DFT results

Q: What does PBE0 give for MgHfO3 [R3c]?
A: The volume is 11.4 Å³/atom.

Task: estimate the r2SCAN meta-GGA result for Bi$_{7}$Ta$_{3}$O$_{18}$ [C2/m].
Answer: volume 14.6 Å³/atom
Experiment gives Bi7Ta3O18 (C2/m) a volume of 14.47 Å³/atom (293 K, diffraction).

Q: What does r2SCAN meta-GGA give for Zr3Co [P-3m1]?
A: The volume is 20.8 Å³/atom.
In experiments on Zr3Co (Cmcm), the volume is 19.83 Å³/atom (diffraction).

Q: What does HSE06 hybrid DFT give for Ag$_{2}$SiP$_{2}$ [I$\bar{4}$2d]?
A: The volume is 18.4 Å³/atom.

Q: What does r2SCAN meta-GGA give for Zr$_{16}$H [P3m1] (no spin)?
A: The volume is 22.3 Å³/atom.

Q: What does r2SCAN+rVV10 give for Nd$_{5}$BiTe$_{4}$ [Immm]?
A: The volume is 32.3 Å³/atom.

Q: What does r2SCAN meta-GGA give for Ir$_{2}$Sn$_{2}$Si [P6$_{3}$/mmc]?
A: The volume is 19.1 Å³/atom.

Task: estimate the r2SCAN meta-GGA result for Sc(TeO$_{3}$)F [P2$_{1}$/m].
Answer: volume 15.1 Å³/atom
In experiments on Sc(TeO3)F (Pnna), the volume is 14.60 Å³/atom (293 K, diffraction).